Calculated properties

## Al6 Ti1 W1 in P4/mmm
r²SCAN results
average volume per atom: 15.1 Å³/atom

## La2MgSi3O10 in P-1
r²SCAN results
average volume per atom: 11.6 Å³/atom

## Hg1 Ir4 P12 in Im-3
r²SCAN results
average volume per atom: 15.7 Å³/atom

## BaBe2Cl6 in P-1
r2SCAN+rVV10 results
average volume per atom: 23.4 Å³/atom

## N3 Na1 Zn4 in P-3m1
r²SCAN results
average volume per atom: 12.1 Å³/atom

## Ce1 O6 Ti2 in P-31m
r²SCAN results
average volume per atom: 12.1 Å³/atom
observed: Ce1 O6 Ti2 (C2/c): volume 12.28 Å³/atom (diffraction)

## LaZnAl3 in I4mm
r²SCAN results
average volume per atom: 20.3 Å³/atom

## C1 O4 Rb1 Tl1 in P-6
r²SCAN results
average volume per atom: 15.2 Å³/atom

## Ga2 H3 In1 P4 in Cmc21
HSE results
average volume per atom: 18.5 Å³/atom

## BaTiF6 in R-3m
r²SCAN results
average volume per atom: 14.3 Å³/atom

## Cu2 Se3 Si1 in Cc
r2SCAN+rVV10 results
average volume per atom: 20.4 Å³/atom

## C2 Mg3 N6 V6 in P-31m
r²SCAN results
average volume per atom: 9.5 Å³/atom